First-principles data

With HISS, we obtain for hexagonal Mn2N (dimanganese nitride) (P6_3/mmc, no. 194) (P = 4 GPa) (remark: without LO-TO splitting) a top zone-centre optical mode of 673 cm⁻¹.
Calculations on wurtzite aluminium phosphide (P6_3mc, no. 186) (under biaxial strain of -1% in the (0001) plane) with PET-OMat-S (machine-learned potential) yield a strain energy of 2.551 meV per atom and an average in-plane normal stress (+ tensile, − compressive) of -1.973 GPa.
With WC, we obtain for tetragonal ZrNbSn (I4/mmm, no. 139) (under biaxial strain of +2% in the (110) plane) an electronic density of states near the Fermi level (within about 0.2 eV) of 0.610 states/eV per atom.
Calculations on tetragonal HfZr2Ru3 (P4/mmm, no. 123) (uniaxial [001] strain of -1.5%) with r2SCAN meta-GGA yield a lowest zone-center optical phonon frequency (negative if imaginary) of 80.51 cm⁻¹.
Calculations on rhombohedral MgTl2S4 (R-3m, no. 166) with rVV10 yield a volume per atom of 25.6 Å3/atom.
With DFT (PBEsol), we obtain for hexagonal Sc2SbTe (P-6m2, no. 187) a Debye temperature ΘD from the average sound velocity of 306.3 K.
With HSE06 hybrid DFT, we obtain for rhombohedral NaAlSn2O6 (R3, no. 146) an ω_max(Γ) of the simulation cell of 762.7 cm⁻¹.
With r2SCAN+D3(BJ), we obtain for rhombohedral C5Bi4 (R3c, no. 161) a ΔEf of 1.49 eV atom⁻¹.
Calculations on orthorhombic ordered In0.5Ga0.5S (Pmn2_1, no. 31) with PET-OMAD-S (machine-learned potential) yield a shear sound speed (polycrystalline) of 2.154 km/s and a Debye temperature ΘD from the average sound velocity of 255.0 K.
In the lab, Ta2O5 (Pmmm) at ambient pressure shows a volume of 12.73 Å³/atom (diffraction). With DFT-LDA, we obtain for orthorhombic Ta2O5 (tantalum(V) oxide) (Cmmm, no. 65) (P = 4.5 GPa) a volume per atom of 13.3 Å3/atom.
Calculations on cubic YHfInGa (F-43m, no. 216) with DFT (PBEsol) yield an electronic density of states near the Fermi level (within about 0.2 eV) of 0.977 states/eV per atom and a Fermi velocity averaged over the Fermi surface of 3.646 10⁵ m/s.
Calculations on hexagonal ordered VSe1.5Te0.5 (P-6m2, no. 187) (at the lattice parameters of Mo2Se3Te) with PBEsol+SOC yield an electronic density of states near the Fermi level (within about 0.4 eV) of 0.527 states/eV per atom, a maximum spin magnetic moment on a single atom of 0.974 Bohr magnetons and a max. abs. orbital moment on a single atom of 0.009 Bohr magnetons.
Experimentally, InP (F-43m) has a highest zone-centre phonon of 304 cm⁻¹ (at room temperature, by Raman scattering, on a single crystal). Calculations on wurtzite indium(III) phosphide with DFT (PBEsol) (remark: without LO-TO splitting) yield a top zone-centre optical mode of 329 cm⁻¹.
Calculations on monoclinic ordered WSe0.25S0.75Te (Cm, no. 8) with HSE06+D3(BJ) yield a ΔEf of -0.49 eV atom⁻¹.
Calculations on orthorhombic SrPbHf2O6 (Imm2, no. 44) with DFT (PBEsol) yield an a-axis length of 5.782 Å, a b-axis lattice constant of 8.109 Å, a c lattice constant of 5.814 Å, a ρ_calc of 9.110 g/cm^3 and an average nearest-neighbor distance of 2.167 Å.
With optB88-vdW, we obtain for YZrAs2 (R-3m) (on the lattice of YZrP2) (remark: without LO-TO splitting) a top zone-centre optical mode of 267 cm⁻¹.
Calculations on tetragonal ordered Mg0.5Cd0.5PtIn (P-4m2, no. 115) (biaxially strained by +2% in the (001) plane, cell otherwise fixed) with HSE06 hybrid DFT yield a calculated energy band gap of 0.00 eV.
With PET-OMat-S+D3(BJ) (machine-learned potential), we obtain for monoclinic YBiO4 (P2/c, no. 13) a B0 of 118 GPa.
With DFT (PBEsol), we obtain for cubic LiTiRhSn (F-43m, no. 216) a ΔEf of -0.71 eV atom⁻¹.
With r2SCAN meta-GGA, we obtain for tetragonal Rh5Cu (P4/mmm, no. 123) (P = 16 GPa) (remark: without LO-TO splitting) a top zone-centre optical mode of 288 cm⁻¹.
Calculations on NaLiCuPS4 (I-4) with r2SCAN meta-GGA (remark: without LO-TO splitting) yield a top zone-centre optical mode of 523 cm⁻¹.
With AM05, we obtain for orthorhombic RuRhPtAl3 (Amm2, no. 38) (under biaxial strain of -1.5% in the (001) plane) an electronic density of states near the Fermi level (within about 0.2 eV) of 0.211 states/eV per atom.
With HSE06 hybrid DFT, we obtain for Fr2Ga2Sb2O (C2/m) a lowest zone-center optical phonon frequency (negative if imaginary) of 33.83 cm⁻¹.
Calculations on monoclinic CsNaCdO2 (C2/m, no. 12) with AM05 yield a volume per atom of 19.8 Å3/atom.
Calculations on tetragonal AlNb2Ru3 (P4/mmm, no. 123) with HSEsol yield a calculated energy band gap of 0.00 eV.
With r2SCANh, we obtain for rhombohedral AuScS2 (R-3m, no. 166) a calculated energy band gap of 2.08 eV.
Calculations on rhombohedral ordered Hg0.75Zn0.25S0.25Te0.75 (R3m, no. 160) with DFT (PBEsol) yield a lowest zone-center optical phonon frequency (negative if imaginary) of 15.20 cm⁻¹.
With PET-MAD-S 1.6 (machine-learned potential), we obtain for rhombohedral Ga6AlN7 (R3m, no. 160) a ΔEf of -0.81 eV atom⁻¹.
With r2SCAN meta-GGA, we obtain for tetragonal VRu2Si (P4/mmm, no. 123) a volume per atom of 12.8 Å3/atom.
Calculations on triclinic Hf2TiSe3S3 (P1, no. 1) (P = 3 GPa) with HSE06+D3(BJ) yield a volume per atom of 20.2 Å3/atom.
With r2SCAN+rVV10, we obtain for monoclinic BaNbP2O8 (C2/m, no. 12) (uniaxial [100] strain of +1.5%) a strain energy of 0.556 meV per atom and a uniaxial stress (+ tensile, − compressive) of 0.807 GPa.
Calculations on β-Ge3N4 (P63/m) (+3.6% shear strain between [1-100] and [11-20]) with MACE-MPA-0 (machine-learned potential) yield a strain energy of 2.581 meV per atom and a shear stress σs of 1.965 GPa.